First-principles data

MgH₂ (magnesium dihydride) (Cmce)
functional: r2SCAN
atomic volume: 12.0 Å^3/atom
observed: MgH2 (P42/mnm): volume 10.27 Å³/atom (diffraction)

NbMo₂TcGa₃Al₁₇ (P312), spin-orbit: if heavy
functional: phonons alone in r2SCAN, at 300 K
phonon-limited electrical resistivity at 300 K: 20.20 uOhm cm
r2SCAN electron mean free path at 300 K, including any spin-orbit correction: 17.2 nm